Relaxed structures from a DFT study of interstitial Ti in PbSe (Fm-3m)

They can include metastable forms and reference structures, such as a clean host or a free molecule. Learned potentials proposed many of the starting structures, and made any amorphous part.

A periodic cell (Pb27Se27Ti, charge +3, net moment 1 μB), relaxed in HSE06:
55
Lattice="9.2109 0 -9.2109 0 9.2109 -9.2109 9.2109 9.2109 0" pbc="T T T"
Se 9.201 9.202 -15.348
Se 12.319 12.458 -15.321
Se 15.28 15.246 -15.286
Pb 15.345 18.404 -15.346
Ti 13.823 13.791 -13.813
Se 9.268 6.13 -12.293
Se 12.287 9.146 -12.287
Pb 9.221 9.204 -12.282
Pb 15.375 9.217 -12.26
Se 6.154 9.304 -12.266
Se 9.199 12.279 -12.278
Se 15.318 12.45 -12.306
Se 12.355 15.244 -12.348
Pb 9.201 15.352 -12.265
Pb 12.288 18.403 -12.287
Pb 6.403 6.41 -12.022
Pb 12.048 12.011 -12.05
Se 12.292 6.128 -9.266
Pb 6.156 3.053 -9.18
Se 9.209 3.069 -9.211
Pb 3.058 6.141 -9.199
Se 6.13 6.13 -9.156
Pb 9.213 6.135 -9.21
Se 3.076 9.201 -9.222
Pb 6.14 9.204 -9.202
Se 9.209 9.194 -9.213
Pb 12.277 9.203 -9.222
Se 15.346 9.204 -9.2
Se 6.145 12.279 -9.224
Pb 9.213 12.26 -9.212
Se 12.276 12.276 -9.198
Se 9.209 15.331 -9.212
Pb 9.213 18.409 -9.211
Pb 12.021 6.402 -6.399
Pb 6.373 12.009 -6.372
Pb 9.177 3.052 -6.157
Se 3.055 6.196 -6.155
Pb 3.046 9.211 -6.167
Se 12.266 9.304 -6.155
Pb 9.221 15.352 -6.156
Se 6.128 3.045 -6.129
Pb 3.08 3.089 -6.134
Pb 6.123 6.123 -6.125
Se 9.155 6.128 -6.13
Se 6.136 9.146 -6.137
Pb 9.2 9.201 -6.145
Se 9.225 12.276 -6.148
Se 3.082 3.044 -3.086
Pb 0.028 3.053 -3.054
Pb 6.132 3.092 -3.082
Pb 3.088 6.123 -3.087
Se 6.157 6.196 -3.056
Se 9.223 9.203 -3.077
Pb 3.053 3.05 -0.035
Pb 6.156 6.142 -0.014

A periodic cell (Pb27Se27Ti, charge +2, net moment 2 μB), relaxed in HSE06:
55
Lattice="9.2109 0 -9.2109 0 9.2109 -9.2109 9.2109 9.2109 0" pbc="T T T"
Se 9.217 9.199 -15.359
Pb 15.348 18.386 -15.354
Se 12.387 12.397 -15.284
Se 15.322 15.229 -15.32
Ti 13.74 14.038 -13.716
Se 15.291 12.388 -12.388
Se 9.27 6.13 -12.307
Pb 9.202 9.209 -12.295
Se 12.279 9.165 -12.28
Se 6.15 9.268 -12.285
Se 9.191 12.263 -12.288
Se 12.273 15.373 -12.27
Pb 12.062 12.008 -12.069
Pb 6.429 6.386 -11.987
Se 12.303 6.132 -9.268
Se 6.142 12.254 -9.275
Pb 6.164 3.04 -9.198
Se 9.219 3.062 -9.222
Pb 3.068 6.143 -9.153
Pb 9.209 6.143 -9.206
Se 3.079 9.21 -9.217
Pb 6.141 9.212 -9.195
Se 9.217 9.2 -9.218
Pb 12.291 9.21 -9.205
Se 15.361 9.202 -9.22
Pb 3.065 12.27 -9.21
Pb 9.214 12.271 -9.207
Se 12.284 12.262 -9.191
Pb 6.159 15.341 -9.229
Se 9.218 15.329 -9.221
Pb 9.215 18.414 -9.216
Se 6.131 6.121 -9.149
Pb 11.993 6.362 -6.428
Pb 6.339 12.074 -6.334
Se 6.168 2.991 -6.171
Pb 9.198 3.037 -6.162
Se 6.148 9.127 -6.151
Pb 3.067 9.219 -6.152
Se 12.283 9.263 -6.156
Pb 3.091 3.086 -6.121
Pb 6.114 6.103 -6.115
Se 9.15 6.119 -6.137
Se 3.064 6.166 -6.132
Pb 9.194 9.206 -6.147
Se 9.276 12.251 -6.147
Pb 9.224 15.339 -6.15
Pb 3.065 0.03 -3.075
Pb -0.001 3.061 -3.06
Se 3.076 3.062 -3.075
Pb 6.123 3.093 -3.089
Pb 3.088 6.109 -3.09
Pb 9.153 6.143 -3.068
Se 6.13 6.164 -3.066
Pb 6.149 9.222 -3.076
Se 9.215 9.21 -3.078

A periodic cell (Pb27Se27Ti, charge +2), relaxed in HSE06 with forces of up to 0.11 eV/Å left:
55
Lattice="9.2109 0 -9.2109 0 9.2109 -9.2109 9.2109 9.2109 0" pbc="T T T"
Se 9.222 9.192 -15.369
Pb 15.35 18.376 -15.351
Se 12.384 12.446 -15.277
Se 15.249 15.148 -15.236
Ti 13.63 13.861 -13.657
Se 15.277 12.45 -12.398
Se 9.281 6.137 -12.308
Se 12.319 9.149 -12.308
Pb 9.208 9.206 -12.296
Se 6.162 9.317 -12.301
Se 9.169 12.296 -12.3
Se 12.33 15.377 -12.321
Pb 6.391 6.416 -12.036
Pb 12.009 11.979 -12.011
Se 12.312 6.134 -9.275
Se 6.139 12.248 -9.285
Pb 6.18 3.033 -9.172
Se 9.225 3.075 -9.236
Pb 9.206 6.148 -9.21
Se 3.087 9.217 -9.23
Pb 6.149 9.196 -9.188
Se 9.221 9.219 -9.224
Pb 12.291 9.204 -9.216
Se 15.368 9.205 -9.222
Pb 9.211 12.273 -9.206
Se 12.293 12.289 -9.176
Pb 6.166 15.332 -9.179
Se 9.232 15.343 -9.233
Pb 9.222 18.406 -9.227
Pb 3.069 6.138 -9.149
Se 6.141 6.11 -9.138
Pb 12.029 6.417 -6.394
Pb 6.378 12.112 -6.338
Se 6.187 2.954 -6.184
Pb 9.173 3.026 -6.175
Se 3.017 6.187 -6.161
Se 6.155 9.121 -6.156
Pb 3.054 9.156 -6.163
Pb 9.187 9.189 -6.155
Se 12.303 9.307 -6.168
Se 9.313 12.232 -6.159
Pb 9.176 15.328 -6.168
Pb 3.096 3.096 -6.139
Pb 6.118 6.109 -6.115
Se 9.142 6.103 -6.14
Pb 3.065 0.077 -3.076
Pb 0.009 3.065 -3.061
Se 3.071 3.064 -3.075
Pb 6.151 3.095 -3.075
Pb 3.072 6.137 -3.074
Pb 9.144 6.136 -3.077
Pb 6.162 9.169 -3.058
Se 9.234 9.218 -3.091
Se 6.159 6.199 -3.013
Pb 3.064 3.062 -0.022

A periodic cell (Pb27Se27Ti, charge +2, net moment 2 μB), relaxed in HSE06:
55
Lattice="9.2109 0 -9.2109 0 9.2109 -9.2109 9.2109 9.2109 0" pbc="T T T"
Pb 12.27 12.276 -18.398
Pb 15.363 15.35 -18.4
Pb 12.274 9.229 -15.37
Pb 9.223 12.252 -15.363
Se 12.301 12.286 -15.375
Pb 18.398 15.351 -15.366
Pb 15.357 18.403 -15.361
Se 9.209 9.201 -15.345
Se 15.348 15.278 -15.343
Ti 13.747 13.825 -13.772
Se 9.234 6.148 -12.274
Se 6.157 9.249 -12.27
Pb 9.206 9.217 -12.277
Se 12.275 9.206 -12.269
Pb 15.367 9.238 -12.278
Se 9.211 12.277 -12.276
Se 15.37 12.314 -12.302
Pb 18.399 12.278 -12.271
Pb 9.241 15.363 -12.268
Se 12.263 15.405 -12.26
Pb 6.38 6.362 -12.066
Pb 12.063 12.047 -12.059
Se 9.205 3.073 -9.208
Se 6.15 6.137 -9.192
Pb 9.199 6.136 -9.203
Se 12.282 6.152 -9.229
Se 3.075 9.211 -9.21
Pb 6.132 9.209 -9.206
Se 9.207 9.2 -9.203
Pb 12.273 9.214 -9.212
Se 15.349 9.202 -9.209
Se 6.145 12.278 -9.244
Pb 9.216 12.273 -9.218
Se 12.272 12.273 -9.211
Pb 15.36 12.255 -9.222
Se 9.212 15.342 -9.206
Pb 12.263 15.355 -9.248
Pb 12.063 6.359 -6.384
Pb 6.364 12.063 -6.36
Se 12.27 9.233 -6.154
Se 6.144 3.028 -6.144
Pb 3.12 3.114 -6.084
Se 3.087 6.137 -6.116
Pb 6.101 6.1 -6.104
Se 9.196 6.133 -6.141
Se 6.149 9.132 -6.147
Pb 9.202 9.201 -6.137
Se 9.241 12.276 -6.145
Se 3.092 3.104 -3.09
Pb 6.088 3.113 -3.117
Pb 3.128 6.104 -3.134
Se 6.122 6.155 -3.079
Se 9.214 9.212 -3.071
Pb 12.271 9.213 -3.07
Pb 9.21 9.209 -0.001

A periodic cell (Pb27Se27Ti, charge +4), relaxed in DD-RSH-CAM:
55
Lattice="9.2109 0 -9.2109 0 9.2109 -9.2109 9.2109 9.2109 0" pbc="T T T"
Se 9.194 9.204 -15.343
Se 12.395 12.479 -15.244
Se 15.222 15.217 -15.225
Ti 13.818 13.811 -13.815
Se 15.244 12.48 -12.384
Se 12.413 15.218 -12.407
Se 9.293 6.123 -12.299
Se 12.299 9.115 -12.298
Pb 9.223 9.204 -12.278
Se 6.151 9.326 -12.272
Se 9.169 12.294 -12.283
Pb 6.428 6.442 -11.998
Pb 12.021 11.979 -12.026
Se 12.301 6.119 -9.288
Se 6.138 12.293 -9.252
Pb 6.163 3.044 -9.151
Se 9.21 3.07 -9.212
Pb 9.212 6.142 -9.21
Pb 3.055 6.152 -9.182
Pb 0.002 9.209 -9.21
Se 3.08 9.203 -9.23
Pb 6.144 9.203 -9.2
Se 9.21 9.19 -9.213
Pb 12.278 9.202 -9.223
Se 15.342 9.207 -9.194
Pb 9.21 12.271 -9.213
Se 12.282 12.288 -9.172
Se 9.212 15.327 -9.211
Se 6.124 6.121 -9.133
Pb 11.998 6.436 -6.423
Pb 6.398 11.978 -6.399
Pb 9.144 3.04 -6.166
Pb 0.03 6.153 -6.157
Se 3.029 6.202 -6.179
Pb 3.043 9.168 -6.168
Se 12.269 9.319 -6.154
Pb 6.141 0.012 -6.139
Se 6.147 3.021 -6.147
Pb 3.065 3.082 -6.146
Pb 6.131 6.119 -6.132
Se 9.133 6.121 -6.123
Se 6.124 9.114 -6.124
Pb 9.198 9.201 -6.144
Se 9.252 12.289 -6.142
Pb 3.072 0.013 -3.071
Se 3.063 3.023 -3.067
Pb 6.143 3.088 -3.068
Pb 3.081 6.12 -3.08
Pb 9.183 6.157 -3.053
Se 9.228 9.208 -3.08
Pb 0.06 3.046 -3.05
Se 6.184 6.208 -3.031
Pb 6.167 9.176 -3.046
Pb 3.043 3.04 -0.066
Pb 6.158 6.155 -0.029

A periodic cell (Pb27Se27Ti, charge +3, net moment 1 μB), relaxed in DD-RSH-CAM:
55
Lattice="9.2109 0 -9.2109 0 9.2109 -9.2109 9.2109 9.2109 0" pbc="T T T"
Pb 12.258 9.216 -15.376
Se 9.2 9.201 -15.347
Se 12.312 12.455 -15.328
Se 15.287 15.25 -15.292
Pb 15.344 18.402 -15.345
Ti 13.822 13.792 -13.813
Se 9.27 6.128 -12.294
Se 12.289 9.143 -12.289
Pb 9.221 9.204 -12.282
Pb 15.375 9.222 -12.261
Se 6.155 9.303 -12.266
Se 9.2 12.28 -12.278
Se 15.326 12.446 -12.299
Se 12.348 15.249 -12.341
Pb 9.202 15.352 -12.266
Pb 12.288 18.401 -12.288
Pb 12.051 12.013 -12.053
Pb 6.403 6.406 -12.021
Se 12.293 6.127 -9.267
Pb 6.154 3.054 -9.182
Se 9.209 3.069 -9.211
Se 6.13 6.128 -9.155
Pb 9.213 6.134 -9.21
Se 3.076 9.2 -9.224
Pb 6.14 9.204 -9.202
Se 9.209 9.194 -9.213
Pb 12.278 9.203 -9.222
Se 15.345 9.202 -9.199
Se 6.145 12.28 -9.224
Pb 9.212 12.261 -9.213
Se 12.276 12.277 -9.198
Se 9.209 15.331 -9.212
Pb 6.155 15.353 -9.222
Pb 12.269 15.351 -9.202
Pb 9.213 18.41 -9.211
Pb 12.022 6.399 -6.399
Pb 6.37 12.012 -6.37
Pb 9.177 3.052 -6.156
Se 3.056 6.196 -6.153
Se 12.266 9.303 -6.156
Pb 9.219 15.351 -6.155
Se 6.125 3.046 -6.127
Pb 3.08 3.093 -6.134
Pb 6.121 6.119 -6.123
Se 9.154 6.127 -6.129
Se 6.134 9.143 -6.135
Pb 9.2 9.201 -6.145
Se 9.224 12.277 -6.148
Se 3.085 3.045 -3.088
Pb 0.027 3.053 -3.056
Pb 6.132 3.096 -3.082
Pb 3.091 6.12 -3.088
Se 6.156 6.196 -3.058
Se 9.223 9.202 -3.078
Pb 3.055 3.051 -0.034

A periodic cell (Pb27Se27Ti, charge +2, net moment 2 μB), relaxed in DD-RSH-CAM:
55
Lattice="9.2109 0 -9.2109 0 9.2109 -9.2109 9.2109 9.2109 0" pbc="T T T"
Se 9.212 9.202 -15.353
Pb 12.272 9.224 -15.361
Pb 9.201 12.252 -15.368
Pb 15.348 18.39 -15.357
Se 12.369 12.412 -15.288
Se 15.327 15.243 -15.324
Ti 13.78 13.994 -13.775
Se 15.29 12.406 -12.368
Se 9.278 6.129 -12.303
Pb 9.211 9.216 -12.287
Se 12.284 9.152 -12.283
Pb 15.354 9.231 -12.279
Se 6.145 9.284 -12.283
Se 9.18 12.267 -12.285
Pb 18.418 12.268 -12.27
Se 12.29 15.325 -12.279
Pb 12.066 12.03 -12.068
Pb 6.427 6.382 -11.993
Se 12.303 6.131 -9.273
Se 6.142 12.262 -9.257
Pb 6.161 3.043 -9.203
Se 9.213 3.069 -9.217
Pb 3.067 6.139 -9.179
Pb 9.21 6.151 -9.208
Se 3.084 9.209 -9.215
Pb 6.143 9.213 -9.202
Se 9.214 9.205 -9.213
Pb 12.284 9.216 -9.216
Se 15.357 9.204 -9.215
Pb 3.063 12.266 -9.211
Pb 9.216 12.27 -9.21
Se 12.282 12.268 -9.18
Se 9.216 15.327 -9.218
Pb 9.216 18.412 -9.219
Se 6.127 6.122 -9.139
Pb 11.991 6.37 -6.427
Pb 6.352 12.04 -6.347
Se 6.161 2.989 -6.16
Se 12.28 9.275 -6.15
Pb 3.093 3.093 -6.117
Pb 0.019 6.13 -6.147
Pb 6.112 6.09 -6.11
Se 9.142 6.121 -6.132
Se 3.058 6.182 -6.142
Se 6.143 9.115 -6.144
Pb 9.199 9.208 -6.148
Se 9.262 12.257 -6.148
Se 3.065 3.042 -3.066
Pb 6.119 3.1 -3.087
Pb 3.093 6.106 -3.094
Pb 9.179 6.139 -3.066
Se 6.141 6.183 -3.057
Se 9.212 9.21 -3.082
Pb 12.274 9.205 -3.074
Pb 6.152 6.134 -0.023

A periodic cell (Pb27Se27Ti, charge +2), relaxed in DD-RSH-CAM:
55
Lattice="9.2109 0 -9.2109 0 9.2109 -9.2109 9.2109 9.2109 0" pbc="T T T"
Se 9.215 9.192 -15.366
Pb 15.347 18.373 -15.354
Se 12.387 12.443 -15.267
Se 15.237 15.164 -15.223
Ti 13.657 13.861 -13.68
Se 15.262 12.447 -12.4
Se 9.29 6.133 -12.309
Se 12.318 9.146 -12.308
Pb 9.221 9.2 -12.293
Se 6.165 9.321 -12.3
Se 9.166 12.293 -12.293
Se 12.344 15.357 -12.329
Pb 6.403 6.414 -12.016
Pb 12.013 11.976 -12.017
Se 12.308 6.131 -9.283
Se 6.139 12.25 -9.281
Pb 6.18 3.035 -9.174
Se 9.231 3.083 -9.239
Pb 3.079 6.139 -9.152
Pb 9.209 6.16 -9.216
Se 3.08 9.219 -9.232
Pb 6.153 9.199 -9.187
Se 9.223 9.224 -9.225
Pb 12.29 9.2 -9.227
Se 15.364 9.207 -9.219
Pb 9.204 12.269 -9.2
Se 12.283 12.286 -9.174
Pb 6.157 15.333 -9.182
Se 9.235 15.342 -9.232
Se 6.141 6.11 -9.123
Pb 12.013 6.416 -6.403
Pb 6.388 12.084 -6.351
Se 6.178 2.954 -6.174
Pb 9.177 3.028 -6.174
Se 3.009 6.187 -6.164
Se 6.153 9.119 -6.151
Pb 3.058 9.161 -6.157
Pb 9.188 9.191 -6.16
Se 12.299 9.311 -6.175
Se 9.31 12.233 -6.162
Pb 9.182 15.327 -6.157
Pb 3.1 3.109 -6.13
Pb 6.104 6.101 -6.103
Se 9.128 6.101 -6.142
Pb 3.073 0.063 -3.086
Pb 0.011 3.069 -3.064
Se 3.067 3.058 -3.075
Pb 6.143 3.11 -3.075
Pb 3.081 6.136 -3.082
Pb 9.15 6.138 -3.084
Pb 6.154 9.176 -3.061
Se 9.232 9.22 -3.089
Se 6.163 6.202 -3.007
Pb 3.07 3.064 -0.022
Pb 9.217 9.203 -0.014

A periodic cell (Pb27Se27Ti, charge +2, net moment 2 μB), relaxed in DD-RSH-CAM with forces of up to 0.12 eV/Å left:
55
Lattice="9.2109 0 -9.2109 0 9.2109 -9.2109 9.2109 9.2109 0" pbc="T T T"
Se 9.206 9.207 -15.357
Pb 12.267 9.219 -15.371
Se 12.342 12.415 -15.301
Se 15.307 15.232 -15.297
Pb 15.339 18.386 -15.342
Ti 13.775 13.941 -13.788
Se 9.284 6.129 -12.306
Pb 9.204 9.205 -12.29
Se 12.284 9.175 -12.283
Pb 15.364 9.223 -12.27
Se 6.145 9.293 -12.272
Se 9.193 12.268 -12.287
Se 15.299 12.426 -12.347
Se 12.317 15.328 -12.303
Pb 6.425 6.383 -11.998
Pb 12.057 12.033 -12.049
Se 12.305 6.133 -9.273
Pb 6.168 3.046 -9.184
Se 9.21 3.069 -9.218
Pb 3.057 6.144 -9.19
Pb 9.206 6.148 -9.215
Se 3.078 9.214 -9.22
Pb 6.141 9.199 -9.206
Se 9.213 9.211 -9.216
Pb 12.283 9.207 -9.216
Se 15.36 9.214 -9.204
Se 6.139 12.256 -9.242
Pb 9.215 12.271 -9.211
Se 12.28 12.266 -9.192
Se 9.218 15.336 -9.221
Pb 9.217 18.41 -9.221
Se 6.126 6.123 -9.134
Pb 11.993 6.38 -6.434
Pb 6.371 12.029 -6.355
Pb 9.188 3.044 -6.161
Se 12.272 9.277 -6.152
Se 9.254 12.249 -6.151
Pb 9.23 15.344 -6.156
Se 6.138 2.988 -6.137
Pb 3.101 3.097 -6.111
Pb 6.103 6.088 -6.098
Se 9.145 6.122 -6.13
Se 3.056 6.175 -6.138
Se 6.145 9.126 -6.143
Pb 9.198 9.197 -6.148
Pb 0.014 3.057 -3.054
Se 3.086 3.052 -3.091
Pb 6.12 3.1 -3.086
Pb 3.102 6.104 -3.106
Pb 9.187 6.144 -3.064
Se 9.22 9.216 -3.078
Pb 12.283 9.2 -3.082
Se 6.144 6.183 -3.049
Pb 3.057 3.056 -0.015
Pb 6.152 6.139 -0.022

A periodic cell (Pb27Se27Ti, charge +2, net moment 2 μB), relaxed in DD-RSH-CAM:
55
Lattice="9.2109 0 -9.2109 0 9.2109 -9.2109 9.2109 9.2109 0" pbc="T T T"
Pb 12.269 12.271 -18.411
Pb 15.364 15.358 -18.407
Pb 12.269 9.222 -15.37
Pb 9.221 12.262 -15.365
Se 12.279 12.294 -15.369
Se 15.359 15.307 -15.355
Pb 18.403 15.354 -15.367
Pb 15.358 18.395 -15.36
Se 9.208 9.204 -15.349
Ti 13.783 13.833 -13.79
Se 9.239 6.147 -12.277
Se 6.156 9.244 -12.267
Pb 9.208 9.209 -12.28
Se 12.28 9.192 -12.274
Pb 15.367 9.229 -12.272
Se 9.208 12.276 -12.267
Se 15.366 12.308 -12.28
Pb 18.409 12.274 -12.272
Pb 9.234 15.367 -12.267
Se 12.27 15.385 -12.261
Pb 6.381 6.359 -12.056
Pb 12.056 12.046 -12.058
Se 9.21 3.065 -9.21
Se 6.144 6.141 -9.188
Pb 9.204 6.139 -9.208
Se 12.282 6.147 -9.235
Se 3.072 9.211 -9.215
Pb 6.139 9.204 -9.209
Se 9.211 9.21 -9.21
Pb 12.275 9.207 -9.214
Se 15.35 9.207 -9.206
Se 6.148 12.269 -9.226
Pb 9.207 12.275 -9.208
Se 12.27 12.273 -9.21
Pb 15.365 12.265 -9.22
Se 9.212 15.343 -9.209
Pb 12.263 15.364 -9.236
Pb 12.053 6.357 -6.383
Pb 6.355 12.054 -6.353
Se 12.269 9.232 -6.156
Se 6.129 3.045 -6.128
Pb 3.113 3.104 -6.101
Se 3.084 6.137 -6.127
Pb 6.105 6.106 -6.109
Se 9.191 6.141 -6.14
Se 6.145 9.155 -6.143
Pb 9.205 9.202 -6.145
Se 9.227 12.265 -6.149
Se 3.099 3.097 -3.101
Pb 6.103 3.107 -3.108
Pb 3.116 6.115 -3.119
Se 6.129 6.149 -3.082
Se 9.218 9.212 -3.07
Pb 12.275 9.206 -3.07
Pb 9.207 9.208 0
